Computed values

r2SCAN predicts that layered alpha-LiAlO2 has a volume of 8.0 Å³/atom. Measurements on LiAlO2 (P41212) find a volume of 10.52 Å³/atom (diffraction). PET-MAD-S 1.6 (machine-learned potential) gives zinc-blende AlAs (#216) (+0.5% uniaxial deformation along [001]) a volume of 23.0 Å³/atom. Experiment gives unstrained AlAs (F-43m) a volume of 22.67 Å³/atom (diffraction).